{"compound": "Pd3Zn", "space_group": "P-6m2", "method": "PBEsol", "calculated bandgap [eV]": 0.00}
{"compound": "monoclinic Be2Hg4TeSe5", "space_group": "Cm", "method": "HSE06", "calculated bandgap [eV]": 1.03}
{"compound": "trigonal B3N2Sb", "space_group": "P3m1", "method": "HSE06", "calculated bandgap [eV]": 0.00}
{"compound": "orthorhombic Sr2CdSb2", "space_group": "Cmc21", "system": "on the lattice of Sr2MgSb2", "method": "r²SCAN+rVV10", "calculated bandgap [eV]": 1.01}
{"compound": "Ge9C", "space_group": "R3m", "system": "-0.8% uniaxial strain along [0001]", "method": "HSE06", "calculated bandgap [eV]": 0.00}
{"compound": "hexagonal Ti3Ru3BP2", "space_group": "P-62m", "method": "PBEsol", "calculated bandgap [eV]": 0.00}
{"compound": "orthorhombic SrAl2O4", "space_group": "Pnma", "method": "RS-DDH", "calculated bandgap [eV]": 7.42, "experiment": "SrAl2O4 (P21): band gap = 6.5 eV"}
{"compound": "MoRuNiAl", "space_group": "F-43m", "system": "on the lattice of TiRuNiAl", "method": "HSE06", "calculated bandgap [eV]": 0.00}
{"compound": "tetragonal B4P2AsSb", "space_group": "P-4m2", "system": "-1.5% uniaxial strain along [001]", "method": "GFN1-xTB (tight binding)", "calculated bandgap [eV]": 1.18}
{"compound": "tetragonal BeTe", "space_group": "P42/mnm", "system": "at 1 GPa", "method": "r2SCAN", "calculated bandgap [eV]": 2.25, "experiment": "BeTe (zinc blende, F-43m) at ambient pressure: band gap = 2.8 eV (300 K, indirect, optical reflection)"}
{"compound": "monoclinic Mg3HgS2SeTe", "space_group": "Cm", "method": "HISS", "calculated bandgap [eV]": 1.99}
{"compound": "tetragonal Ti2CoAl8", "space_group": "P4/mmm", "method": "HSE06", "calculated bandgap [eV]": 0.00}
{"compound": "rhombohedral Li4HgP2", "space_group": "R-3m", "method": "PBEsol+D3(BJ)", "calculated bandgap [eV]": 0.32}
{"compound": "ZrTiAg2Cu2In2", "space_group": "P-4m2", "system": "on the lattice of ZrTiPd2Cu2In2", "method": "vdW-DF3-opt2", "calculated bandgap [eV]": 0.00}
{"compound": "cubic Hf3ZrO8", "space_group": "P-43m", "method": "DD-r²SCANH", "calculated bandgap [eV]": 6.52}
{"compound": "hexagonal YAu2Zn3", "space_group": "P6/mmm", "system": "on the lattice of YNi2Zn3", "method": "BLYP", "calculated bandgap [eV]": 0.00}
{"compound": "orthorhombic Al3BP3As", "space_group": "Pmm2", "system": "+1.5% biaxial strain in the (001) plane", "method": "PBEsol", "calculated bandgap [eV]": 0.58}
{"compound": "MgSiO3 post-perovskite", "space_group": "Cmcm", "system": "+2.25% shear strain between [010] and [100]", "method": "HISS", "calculated bandgap [eV]": 8.63, "experiment": "unstrained MgSiO3 (enstatite, Pbca): band gap = 8.8 eV (300 K, normal-incidence specular reflectance)"}
{"compound": "tetragonal Pt3Pd", "space_group": "I4/mmm", "system": "+3% biaxial strain in the (001) plane", "method": "HSE06", "calculated bandgap [eV]": 0.00}
{"compound": "InAl2N3", "space_group": "P3m1", "system": "+3% uniaxial strain along [0001], other dimensions held", "method": "PBEsol+D3(BJ)", "calculated bandgap [eV]": 0.97}
{"compound": "trigonal CdZnSeTe", "space_group": "P3m1", "system": "-4.5% biaxial strain in the (0001) plane", "method": "B3LYP", "calculated bandgap [eV]": 1.05}
{"compound": "rhombohedral WVTe4", "space_group": "R3m", "method": "HSEsol", "calculated bandgap [eV]": 0.39}
{"compound": "tetragonal SrHgIn2Ge", "space_group": "I4mm", "system": "-2.4% biaxial strain in the (110) plane, other dimensions held", "method": "PBEsol", "calculated bandgap [eV]": 0.00}
{"compound": "SrNbO3", "space_group": "R-3c", "method": "HSE06", "calculated bandgap [eV]": 0.00}
{"compound": "tetragonal BaCu2S2", "space_group": "I41/amd", "method": "PBEsol", "calculated bandgap [eV]": 1.39, "experiment": "BaCu2S2 (phase not stated): band gap = 2.3 eV"}
{"compound": "rhombohedral AgYTe2", "space_group": "R3m", "method": "HSE06", "calculated bandgap [eV]": 1.32}
{"compound": "cubic Ge5SiN8", "space_group": "F-43m", "system": "+1.5% biaxial strain in the (111) plane, other dimensions held", "method": "HSE06", "calculated bandgap [eV]": 3.07}
{"compound": "β-HfMo2O8", "space_group": "C2/c", "system": "-1% biaxial strain in the (001) plane", "method": "DD-r²SCANH+SOC", "calculated bandgap [eV]": 5.34}
{"compound": "orthorhombic B3AlN3As", "space_group": "Amm2", "system": "at 1.5 GPa", "method": "r²SCAN+SOC", "calculated bandgap [eV]": 0.00}
{"compound": "monoclinic Ag2CdGeTe2Se2", "space_group": "C2", "system": "-0.75% biaxial strain in the (100) plane", "method": "HSE06", "calculated bandgap [eV]": 0.74}
{"compound": "tetragonal Hf3Zn2In", "space_group": "P4/mmm", "system": "+1% uniaxial strain along [001], other dimensions held", "method": "PBEsol", "calculated bandgap [eV]": 0.00}
{"compound": "trigonal Ti3Cu2Al3", "space_group": "P3m1", "method": "HSE06", "calculated bandgap [eV]": 0.00}